Task: estimate the r2SCAN result for a (112)-oriented MgCuZn surface (#74).
Answer: work function 4.07 eV

Task: estimate the r2SCAN result for CuSe6Br2 (#2).
Answer: formation energy -0.13 eV/atom

Task: estimate the r²SCAN+rVV10 result for HfSiO4 (I41/amd).
Answer: electrons' distance to the next band at their edge 0.07 eV, holes' least distance to the next band, among the states near their edge 0.17 eV, hole mass in the lightest direction 1.82 mₑ, hole mass in the heaviest direction 6.06 mₑ, distance from the holes' edge to the other spin's 0.00 eV and holes' distance to the next band at their edge 0.56 eV

Task: estimate the r2SCAN result for Ti2ReIn (#123).
Answer: formation energy -0.42 eV/atom

Q: What does the study of a defect in HSE06 (with r²SCAN+rVV10's lattice and size correction) give for the Se_{Hg} defect in ordered Hg0.75Cd0.25Se (#31)?
A: The defect's donor level by HSE06, below the conduction-band bottom is 0.09 eV and the defect's deepest level by HSE06, from the nearer band edge is 0.09 eV.

Task: estimate the r2SCAN result for ordered Ni3Ge0.5Si0.5 (#123).
Answer: mean surface energy of the equilibrium shape 2.118 J/m², flatness of the equilibrium shape 1.01, elongation of the equilibrium shape 1, sphericity of the equilibrium shape 0.93 and formation energy of a 5 nm particle -0.157 eV per atom

Task: estimate the r²SCAN+U result for Lu24Cu23AlO72 (P-1).
Answer: magnetic moment 0.00 μB/atom

Q: What does r2SCAN give for a (112)-oriented FePd7 surface (#139)?
A: The work function is 4.78 eV.

Task: estimate the r2SCAN result for the (10-10) surface plane of chromium gallium carbide (Cr2GaC) (#194) (remark: on (10−10), next to Cr and Ga).
Answer: barrier to splitting adsorbed N2 in r2SCAN 2.05 eV, barrier to splitting gaseous N2 in r2SCAN 1.26 eV, energy of N2's fragments side by side in r2SCAN -1.00 eV and transition-state energy for splitting N2 in r2SCAN 1.264 eV

Task: estimate the r²SCAN+U result for the (100) surface of GdVO4 (I41/amd).
Answer: adsorption energy of H on an anion -0.01 eV

Task: estimate the revTPSS result for Y4Si3 (I-43d).
Answer: volume 23.8 Å³/atom

Task: estimate the r2SCAN result for Y11Ir4Tl9 (#65).
Answer: magnetic moment 0.00 μB/atom

Task: estimate the r2SCAN result for a (101)-oriented CaPd4P3 surface (#123).
Answer: surface energy 0.88 J/m2

Q: What does r2SCAN give for Sc4HfCo5 (P4/mmm)?
A: The largest atomic moment is 1.16 μB, the magnetisation is 0.13 T, the size of the spin polarisation at Fermi level is 33 % and the lead of parallel spins over the best other order is 9 meV per magnetic atom.

Task: estimate the HSE06 result for CdGaBO4 (#82).
Answer: calculated least direct gap 4.62 eV, density 5.19 g/cm³ and energy above competing phases -6 meV/atom

Task: estimate the r²SCAN+rVV10 result for Sr5Sb2O2 (Ima2).
Answer: volume 29.2 Å³/atom

Q: What does a search for surface states (r²SCAN) give for Th(NO3)2(OH)2·2H2O (#15) (remark: may differ on a face or cut of like energy)?
A: The calculated reach of empty surface states into the gap is 0.01 eV, the calculated reach of filled surface states into the gap is 0.10 eV and the calculated part of the gap that surface states fill is 0.12 eV.

Task: estimate the an estimate of Ce³⁺'s light (PBEsol ΔSCF and a learned potential's force constants, scaled to measurement) result for gadolinium gallium garnet (Gd3Ga5O12) (#230).
Answer: estimated energy of Ce³⁺'s 5d-4f emission 2.56 eV

Task: estimate the PBE0 result for Zr15SbO32 (#1).
Answer: density 5.88 g/cm³ and energy above competing phases 29 meV/atom

Task: estimate the PBEsol result for Sc2Hf3N4 (#164).
Answer: bulk modulus 209 GPa

Task: estimate the r2SCAN result for potassium peroxide (K2O2) (#64).
Answer: magnetic moment 0.00 μB/atom

Q: What does r2SCAN give for the (100) surface of iridarsenite (IrAs2) (P21/c)?
A: The ionization potential is 5.29 eV.

Q: What does r2SCAN give for a (111)-oriented Zr2Ru5SiB2 surface (#127)?
A: The work function is 3.98 eV.

Q: What does RPBE give for a (111)-oriented Cu15Ge4 surface (#220)?
A: The adsorption energy of H by RPBE is -0.26 eV, the adsorption energy of OH by RPBE is 0.07 eV and the adsorption energy of H less that of OH by RPBE is -0.33 eV.

Q: What does HSE06 give for MgAgAs-type PrNiBi?
A: The formation energy is -0.82 eV/atom.

Q: What does HSE06+D3 give for MgSn7(SCN)8F8 (#8)?
A: The volume is 18.8 Å³/atom.

Q: What does HSE06 give for ordered Ge0.25Si0.75O2 (#154)?
A: The electronic permittivity is 2.40, the lowest optical vibration at Γ is 61 cm⁻¹ and the highest vibration at Γ, with the longitudinal shift is 1215 cm⁻¹.

Task: estimate the r2SCAN result for a (11-20)-oriented KPd3Hg2 surface (#191).
Answer: surface energy 0.82 J/m2

Q: What does r²SCAN+rVV10 give for AcVO3 (#221)?
A: The magnetic moment is 0.00 μB/atom.

Q: What does r²SCAN+rVV10 give for Sr2F5 (#166)?
A: The bulk modulus is 76 GPa.

Task: estimate the r²SCAN+rVV10 result for Hg3CdTe4 (I-42m).
Answer: magnetic moment 0.00 μB/atom

Task: estimate the HSE06 result for La5C2Cl9 (#2).
Answer: calculated band gap 2.41 eV